1. alpha2-Ti3Ga: r²SCAN V/N 16.2 Å³ per atom; vs experimental value: volume = 16.54 Å³/atom (diffraction)
2. TiSn3S5Se3 (Pm): r²SCAN (remark: doubtful: it includes the strain energy of another functional's geometry) enthalpy of formation -0.66 eV/atom
3. Cs2CoS2 (Ibam): GGA-PBE calculated energy gap 0.00 eV
4. KFe2BiAs (I4mm): r²SCAN magnetic moment per atom 0.84 μ_B/atom
5. MgZnSSe (P3m1): vdW-DF2 calculated lowest direct bandgap 1.629 eV
6. Sr2TiSnO6 (P4/mmm): GGA-PBE calculated energy gap 1.99 eV
7. SnSi3C2Ge2 (P3m1): PET-OMat-S (machine-learned potential) shear modulus (VRH average) 57.92 GPa, E_VRH 144.3 GPa, elastic stiffness coefficient c11 159.8 GPa, elastic stiffness coefficient c12 54.90 GPa, elastic stiffness coefficient c13 49.25 GPa, elastic stiffness coefficient c33 233.4 GPa
8. NiCu9 (P-6m2): GGA-PBEsol unit-cell parameter a 2.504 Å, length of lattice vector c 20.70 Å, crystal density 9.318 g/cm3, ⟨dNN⟩ 2.499 Å, shortest Ni–X distance (X in the first shell) 2.489 Å, maximum distance from Ni to its first-shell neighbors 2.504 Å
9. PdFe (Pm-3m), on the lattice of CoFe: r²SCAN near-Fermi-level density of states (DOS, window half-width ≈ 0.2 eV) 0.955 states/eV per atom, average vF 3.933 10⁵ m/s, spin polarisation near the Fermi level -80.93 %, largest on-site spin moment 3.037 Bohr magnetons; vs experimental value: unstrained PdFe (P4/mmm): ordered moment = 2.9 μB (for Fe, neutron diffraction)
10. cubic PbVO3 (Pm-3m): GGA-PBEsol enthalpy of formation -1.99 eV/atom
11. beta-Li2SO4, -3% uniaxial strain along [010]: GGA-PBE calculated lowest direct bandgap 6.188 eV
12. TaMo5 (P2/m), +1.5% uniaxial strain along [010]: LDA maximum distance from Mo to its first-shell neighbors 3.172 Å, ⟨ε⊥⟩ -0.478 %
13. rock-salt RbBr, +3% biaxial strain in the (110) plane: GGA-PBE V/N 44.8 Å³ per atom; vs experimental value: unstrained RbBr (Fm-3m): volume = 40.65 Å³/atom (diffraction)
14. Co2NBr (P-4m2): r²SCAN average vF 1.564 10⁵ m/s
15. Ga2NP (P3m1): vdW-DF min. optical phonon freq. at Γ (imag. as negative) 97.01 cm⁻¹
16. Li2NaPb (Fm-3m): LDA elastic stiffness coefficient c44 28.56 GPa, Voigt-Reuss-Hill Poisson ratio ν_VRH 0.225, longitudinal sound velocity vl (polycrystalline) 3.248 km s⁻¹, polycrystalline transverse sound velocity 1.934 km s⁻¹, ΘD (elastic) 235.1 K
17. Na3LiI4 (R-3m): PBE0+D3(BJ)-ATM calculated energy gap 5.36 eV
18. W6PtCo (Pm-3): GGA-PBEsol (remark: doubtful) largest on-site spin moment 1.118 Bohr magnetons
19. Pb2Sn4S3Se3 (P2/m), +1.6% biaxial strain in the (001) plane: PBE0 (remark: doubtful: the step to a band edge, which was taken from another method's bands, may not hold here) calculated energy gap 0.00 eV
20. HfTaGe2 (P4/mmm): rev-vdW-DF2 V/N 19.0 Å³ per atom
21. Fe3Cu3Sn2 (P-6m2): GGA-PBE enthalpy of formation 0.09 eV/atom
22. Ga3AlP2As2 (Amm2), -1.2% uniaxial strain along [010]: HSE06@PBE calculated energy gap 1.79 eV
23. D022 NbGa3, at 15 GPa: GGA-PBEsol near-Fermi-level density of states (DOS, window half-width ≈ 0.2 eV) 0.141 states/eV per atom
24. Ag3AsSe3 (R3c), +2.25% biaxial strain in the (0001) plane: GGA-PBEsol (remark: doubtful: the gap is so narrow that the bands may be inverted) CBM effective mass 0.20 m_e
25. CdMnSSe (R3m): PW91 (remark: doubtful: it includes the strain energy of another functional's geometry) enthalpy of formation -0.41 eV/atom
26. LaGdO3 (P3m1): LDA (VWN) magnetic moment per atom 1.40 μ_B/atom
27. HfSi4CGe4 (R3m): r²SCAN enthalpy of formation 0.36 eV/atom
28. Si3Ge2Sn (Imm2), -1.6% uniaxial strain along [100]: GFN1-xTB (tight binding) V/N 24.1 Å³ per atom
29. AuAgSn2 (P-6m2), on the lattice of AuCuSn2: GGA-PBE calculated energy gap 0.00 eV
30. Hf3P2S3 (P-62m): MACE-MPA-0 (machine-learned potential) V/N 19.0 Å³ per atom
31. PdPt3Si4 (Pm), on the lattice of PdNi3Si4: GGA-PBE ⟨dNN⟩ 2.365 Å, average of the 10 shortest interatomic distances from the Pt site 2.550 Å
32. LuHf2Zr (Pmm2): GGA-PBEsol near-Fermi-level density of states (DOS, window half-width ≈ 0.2 eV) 0.779 states/eV per atom, average vF 2.864 10⁵ m/s